DFT results

## ilmenite-type CaSnO3
GGA-PBEsol results
static dielectric constant ε0: 11
observed: CaSnO3 (perovskite, Pnma): static permittivity 14 (ceramic, 293 K, at 1 MHz)

## BaRa2PbF8 [P4/mmm]
TASK results
mh* (harmonic average over directions): 4.398 m_0

## MgBiSbF12 [P1], biaxially strained by -1.5% in the (001) plane
HSE12 results
calculated min. direct gap: 5.554 eV

## Ra2MgCaSe4 [P2/m]
r²SCAN results
lowest optical phonon frequency at Γ (imaginary shown as negative): 42.54 cm-1
mean electronic dielectric constant ε∞: 5.312
zero-frequency electronic refractive index (directional average): 2.305

## Ag3InGa2Te6 [C2]
HSE results
remark: doubtful: it includes the strain energy of another functional's geometry
mixing energy relative to AgGaTe2 and AgInTe2 in the P-4m2 structure: -1.127 meV per atom

## B19 MoIr [Pmma], -2% biaxial strain in the (001) plane
HSEsol+SOC results
density of states within about 0.2 eV of the Fermi energy: 0.552 states/eV per atom
mean Fermi velocity ⟨vF⟩: 6.174 10⁵ m/s
E_strained − E_unstrained: 28.29 meV per atom
⟨σ∥⟩ (tension positive): -16.26 GPa

## PdZn5 [P-62m]
GGA-PBEsol results
ρ(300 K): 6 uOhm cm

## Hf2MoN3 [Immm]
DFT-LDA results
remark: doubtful: it includes the strain energy of another functional's geometry
ΔEf: -1.7 eV/atom

## Mg2Sb2Se3SI2 [Cm]
HSE results
remark: doubtful: it includes the strain energy of another functional's geometry
mixing energy relative to MgSbSe2I and MgSbS2I in the C2/m structure: 0.707 meV per atom

## SrZnC2O6 [R-3], biaxially strained by +1.5% in the (10-10) plane
BEEF-vdW results
E_strained − E_unstrained: 1.542 meV per atom
⟨σ∥⟩ (tension positive): 1.567 GPa

## Ti4MoAl3 [P4/mmm]
GGA-PBEsol results
density of states within about 0.2 eV of the Fermi energy: 0.789 states/eV per atom

## Sn3SSe5 [R3]
r2SCAN+rVV10 results
V/N: 26 Å³/atom

## InAl2As2P [P3m1]
MS2 results
V/N: 24 Å³/atom

## In2BN2P [Imm2]
GGA-PBEsol results
modulus of rigidity (Hill average): 64.64 GPa
E_VRH: 167.6 GPa
Poisson's ratio (Hill): 0.296
longitudinal sound velocity vl (polycrystalline): 6.167 km s⁻¹
polycrystalline shear wave velocity: 3.318 km s⁻¹
θD^el: 456.4 K

## Mg2Cd4S3Se3 [P3m1], under 1.5 GPa
DFT-LDA results
calculated band gap: 0.9 eV

## galena (PbS), +1% strain applied along the [110] axis
optB88-vdW results
calculated band gap: 0.5 eV
observed: unstrained PbS (Fm-3m): band gap 0.41 eV (bulk)

## Zr2Ti2Se3S5 [Cm]
r2SCAN+D3(BJ) results
average distance d_avg from Se to the 3 nearest atoms: 2.630 Å

## Ba2MgS3 [P-3m1]
GGA-PBEsol results
θD^el: 261.1 K

## AlIn5As6 [P-31m]
PET-OMAD-S (machine-learned potential) results
polycrystalline shear wave velocity: 1.573 km s⁻¹
θD^el: 188.1 K

## BeTe [P4_2/mnm]
DFT-LDA results
ΔEf: -0.3 eV/atom

## InGe2Sb [I-42d]
SevenNet-l3i5 (machine-learned potential) results
lowest optical phonon frequency at Γ (imaginary shown as negative): 28.83 cm-1

## graphite (C) [P6_3/mmc]
rVV10 results
remark: without LO-TO splitting
top zone-centre optical mode: 1567 cm-1
observed: highest zone-centre phonon 1588 cm⁻¹ (graphite, E2u intralayer mode, IR active, infrared reflectance)

## ZnBe4SSe4 [I-4m2]
GGA-PBEsol results
θD^el: 427.4 K

## TlPN2 [Fd-3m]
HSE results
remark: doubtful
lowest optical phonon frequency at Γ (imaginary shown as negative): -161.4 cm-1

## Ag3AsO4 [P-43n], +3% biaxial strain in the (001) plane
HSE results
calculated band gap: 1.2 eV
observed: unstrained Ag3AsO4 (P-43n): band gap 1.6 eV (powder)

## SrMg5As4 [P-3m1]
rMS-RPBEl results
mh* (harmonic average over directions): 0.247 m_0

## Sb2O2S [Pnnm]
r2SCAN+D3(BJ)-ATM results
calculated band gap: 0.8 eV

## W2GaC [R3m], +2.4% biaxial strain in the (0001) plane
GGA-PBEsol results
lowest optical phonon frequency at Γ (imaginary shown as negative): 115.3 cm-1

## rhombohedral InSe, biaxially strained by -1.2% in the (0001) plane
r2SCAN+D4 results
E_strained − E_unstrained: 2.413 meV per atom
⟨σ∥⟩ (tension positive): -1.058 GPa

## Mg2ZnO3 [Cc]
GGA-PBEsol results
V/N: 12 Å³/atom

## In3Ga3PAs5 [Pmm2]
GGA-PBEsol results
bulk modulus: 63 GPa

## ThCr2Si2-type GdIr2Si2, biaxially strained by +2% in the (001) plane
MGGAC results
density of states within about 0.4 eV of the Fermi energy: 0.299 states/eV per atom
max. atomic spin moment ms: 6.885 μ_B